Task: estimate the r2SCAN+rVV10 result for CsAlBr4 (space group Pnma).
Answer: formation energy -1.63 eV/atom

Task: estimate the DFT-PBE result for Sr3Al2Si2 (space group Immm, #71).
Answer: average volume per atom 28.0 Å^3/atom
As measured, it has a volume of 26.64 Å³/atom (diffraction).

Task: estimate the r2SCAN+rVV10 result for TlBiCdTe3 (space group Cmcm, #63).
Answer: K0 29 GPa

Q: What does r2SCAN+rVV10 give for Cs3Tl2Cl5 (space group Cmmm)?
A: The net spin moment is 0.00 μ_B/atom.